Compound, Symmetry, Case, Functional, Result, observed
In2PAs, P-6m2, -, r2SCAN meta-GGA, average DOS within approximately ±0.4 eV of the Fermi level 0.335 states/eV per atom; configurational energy relative to the ordered P-3m1 structure containing 12% unlike pairs 1.140 meV per atom, -
C10H24As2O4, No. 12, -, HLE16, reciprocal of the direction-averaged inverse hole effective mass 1.859 m0, -
ReTe2Cl12, No. 2, "+2.4% uniaxial strain along [001], other dimensions held", HSE06 hybrid DFT, largest single-site spin moment (m_max) 2.554 μB, -
strontium yttrium tantalate (Sr2YTaO6), No. 14, -, MS-PBEl, theoretical energy gap 4.18 eV, "optical gap 4.7 eV (at room temperature, from the onset of optical absorption)"
Nb4Ag3Au5, I4mm, -, GGA-PBEsol, cell volume per atom 17.0 Å^3/atom, -
ZrSeTe, No. 10, -, r2SCAN+D3(BJ), theoretical energy gap 0.00 eV, -
MgCo6GaC2, No. 225, -1.5% uniaxial strain along [111], r2SCAN meta-GGA, theoretical energy gap 0.00 eV, -
Nb2O5, Pnma, -, r2SCAN meta-GGA, density 4.483 g/cm^3; mean NN distance 1.863 Å; lattice constant a 10.33 Å; lattice parameter b 3.802 Å; lattice parameter c 10.02 Å, Nb2O5 (phase not stated): density 4.47 g/cm³ (given as specific gravity)
Ni5Co2Sn, No. 139, at 5 GPa, GGA-PBEsol, cell volume per atom 11.2 Å^3/atom, -
CaRuPb2O6, R-3, +4.5% uniaxial strain along [1-100], GGA-PBEsol, "average DOS within approximately ±0.2 eV of the Fermi level 0.383 states/eV per atom; near-E_F spin polarization 30.69 %; largest single-site spin moment (m_max) 0.853 μB; strain energy 8.519 meV per atom; σ (uniaxial, tension positive) 4.243 GPa", -
SnPtS4, No. 156, -2% biaxial strain in the (0001) plane, rev-vdW-DF2, (0001) out-of-plane strain 2.261 %, -
Ti4CoCu, No. 123, +0.5% biaxial strain in the (110) plane, GGA-PBEsol, (110) out-of-plane strain -0.516 %, -
FeCo2Al4, No. 139, -, MACE-MPA-0 (machine-learned potential), formation energy per atom -0.44 eV/atom, -
C24H15AsF6O8S8, No. 2, -, HISS+SOC, theoretical E_g^dir 0.230 eV, -
AlB3As4, R3m, +3% uniaxial strain along [1-100], HSE06 hybrid DFT, average lateral strain -0.409 %, -
Ti3NbMn4, No. 12, -, r2SCAN meta-GGA, theoretical energy gap 0.00 eV, -
Ba2Ta3O8, No. 12, -, r2SCAN meta-GGA, cell volume per atom 15.6 Å^3/atom, -
CsCd4Bi3, No. 123, on the lattice of RbCd4Bi3, HSE06 hybrid DFT, theoretical energy gap 0.00 eV, -
Sc4Ag2MgAl, No. 166, -, GGA-PBEsol, cell volume per atom 20.1 Å^3/atom, -
Ba6MgLi, No. 139, -, HSE06 hybrid DFT, C33 16.06 GPa; C44 8.99 GPa; VRH Poisson's ratio 0.208; v_L (polycrystal) 2.472 km s⁻¹; v_t (polycrystal) 1.500 km s⁻¹; Debye characteristic temperature from elastic data 129.3 K, -
HfPdNiAl, No. 164, -, optPBE-vdW, average DOS within approximately ±0.2 eV of the Fermi level 0.567 states/eV per atom, -
Li2O, I41/amd, -, r2SCAN meta-GGA, median of the energy distribution of optical transitions 7.387 eV, -
K2NaAg3C6, No. 12, -, GGA-PBEsol, cell volume per atom 21.8 Å^3/atom, -
CoPt2Pd2, I4/mmm, at 15 GPa, LAK, average DOS within approximately ±0.2 eV of the Fermi level 0.909 states/eV per atom; near-E_F spin polarization -50.70 %; largest single-site spin moment (m_max) 2.306 μB, -